Within DFT-r2SCAN, TaNbAsP (010) (#44) (thickness t = 5.1 Å) is found to have a specific surface energy of 2.70 J/m². Within DFT-PBEsol, L10 PdAu (110) (thickness t = 12.0 Å) is found to have a WF of 5.42 eV. A (10-10)-oriented surface of Pt-Al compound Pt2Al3 (#164) (thickness t = 7.3 Å) was studied in DFT-PBEsol, where its WF equals 4.66 eV. Within DFT-PBEsol, zincblende GaAs (#216) is found to have an atomic volume of 22.7 Å3/atom. As measured, it has a volume of 22.59 Å³/atom (diffraction).